Computed values

With RS-DDH, we obtain for selenium substituting for nitrogen in AgNCO in P21/m, No. 11 (1 in 12) a computed widest gap near the Fermi level of 2.595 eV, a computed gap between filled and empty levels of 2.386 eV, a net spin moment of the cell of 1 μB and a largest spin moment on one atom of 0.207 μB.

With DD-RSH-CAM, we obtain for phosphorus substituting for oxygen (5-fold site) in barium aluminate in P6322, No. 182 (1 in 24) (remark: doubtful) a computed widest gap near the Fermi level of 2.784 eV. In experiments on BaAl2O4 (P63), the optical gap is 6.5 eV (roughly, at 10 K, by ultraviolet excitation spectroscopy, on a powder).

With N12, we obtain for calcium substituting for titanium in ramsdellite titanium dioxide (6.25% Ca) (remark: doubtful: the moment doesn't fit the electron count, so bands are partly filled on this k-mesh) a computed widest gap near the Fermi level of 2.358 eV and a computed gap between filled and empty levels of 0.000 eV. When undoped TiO2 (phase not stated) is measured, the band gap is 3.2 eV (bulk).

Calculations on M-type yttrium tantalate with HSE06 yield a computed widest gap near the Fermi level of 5.563 eV and a computed gap between filled and empty levels of 5.563 eV. Experimentally, YTaO4 (C2/c) has a band gap of 5.0 eV (transmittance).